First-principles data

ordered In$_{0.25}$Al$_{0.75}$P$_{0.25}$Sb$_{0.75}$ (R3m) (-3% uniaxial strain parallel to [11$\bar{2}$0]) was studied in hybrid DFT (HSE06) (remark: without LO-TO splitting), where its highest phonon wavenumber at q = 0 (without LO–TO splitting) equals 429 1/cm.
Ru3 Ta1 (Pm$\bar{3}$m) was studied in WC, where its volume equals 14.4 Å3/atom.
Al1 Nb1 O4 (Pnc2) was studied in RPA@r²SCAN, where its heat of formation equals -3.01 eV per atom.
Within PET-MAD-S 1.6 (machine-learned potential), MoN (P63/mmc) (+1.5% uniaxial strain along [0001], other dimensions held) is found to have a total energy per atom referenced to zero strain of 3.632 meV atom⁻¹ and an applied uniaxial stress (σ > 0 for tension) of 7.850 GPa.
ZnO2 (Pa-3) (+3% biaxial strain in the (001) plane, other dimensions held) was studied in hybrid DFT (HSE06), where its mean NN distance equals 1.677 Å, its shortest bond length from O to its first coordination sphere equals 1.461 Å and its maximum first-shell O–neighbour separation r$_{max}$ equals 1.461 Å.
Within mBEEF, H1 K1 O1 (Cmc2$_1$) is found to have a computed bandgap of 4.62 eV.
Within hybrid DFT (HSE06), Al1 Cu2 Ti1 (P4/nmm) is found to have a volume of 13.8 Å3/atom. When Al1 Cu2 Ti1 (Fm-3m) is measured, the volume is 13.66 Å³/atom (diffraction).
Within DFT (r2SCAN), orthorhombic CsSnBr$_3$ is found to have a mean high-frequency relative permittivity of 3.809 and a directionally averaged long-wavelength refractive index of 1.952.